Simulation summary

Q: What does PBE give for NbSbTe8 in P4/m (2 + 2 superlattice)?
A: The volume per atom is 32.9 A^3/atom.

Q: What does PBE give for orthorhombic Li$_2$MgAg in Pmma, #51 (superlattice, 2/2 stacking)?
A: The volume per atom is 18.0 A^3/atom.

Q: What does rev-vdW-DF2 give for TiMoSe4 in P-6m2?
A: The volume per atom is 21.1 A^3/atom.

Task: estimate the MACE-MPA-0 (machine-learned potential) result for rhombohedral bismuth iron oxide (BiFeO$_3$) in R3c, #161 (remark: not the ground state).
Answer: volume per atom 13.1 A^3/atom
In the lab, BiFeO3 (R3c) shows a volume of 12.48 Å³/atom (diffraction).

Q: What does PBE give for PbFCl-type BaFBr?
A: The volume per atom is 26.1 A^3/atom.
In the lab, it shows a volume of 25.20 Å³/atom (diffraction).

Q: What does PBE give for tetragonal SnSiO$_4$ in I$\bar{4}$, #82?
A: The volume per atom is 18.5 A^3/atom.

Q: What does PBEsol give for monoclinic HfZr$_2$MoN$_4$ in Cm, #8?
A: The volume per atom is 11.5 A^3/atom.

Q: What does PBEsol give for orthorhombic AuAgSn$_2$ in Pmma, #51?
A: The volume per atom is 22.5 A^3/atom.

Q: What does PBEsol give for monoclinic CoNiAgCuSn$_4$ in Pm, #6 (superlattice, 2/2 stacking)?
A: The volume per atom is 18.3 A^3/atom.

Task: estimate the SevenNet-0 (machine-learned potential) result for monoclinic MnCoP$_4$ in P2/m, #10.
Answer: volume per atom 13.1 A^3/atom

Q: What does AM05 give for orthorhombic CsSnClIBr in Pmmm, #47 (superlattice, 2/2 stacking)?
A: The volume per atom is 40.0 A^3/atom.

Task: estimate the LDA result for 4H-zinc monosulfide in P6$_3$mc, #186.
Answer: volume per atom 18.7 A^3/atom
As measured, ZnS (P63mc) has a volume of 19.81 Å³/atom (4-layer polytype, diffraction).

Task: estimate the r2SCAN result for tetragonal NaLiBi$_2$Te$_4$ in I$\bar{4}$m2, #119 (superlattice, 1/1 stacking).
Answer: volume per atom 31.3 A^3/atom

Q: What does PET-MAD-S 1.6 (machine-learned potential) give for hexagonal molybdenum diboride (MoB$_2$) in P6$_3$/mmc, #194?
A: The volume per atom is 9.1 A^3/atom.
Experimentally, MoB2 (P6/mmm) has a volume of 8.36 Å³/atom (diffraction).

Q: What does SevenNet-0+D3(BJ) (machine-learned potential) give for rhombohedral CuTaO$_3$ in R$\bar{3}$c, #167?
A: The volume per atom is 11.1 A^3/atom.

Task: estimate the PBE result for orthorhombic HfZrTi$_2$Ge$_4$ in Pmm2, #25 (superlattice, 1/1 stacking).
Answer: volume per atom 17.8 A^3/atom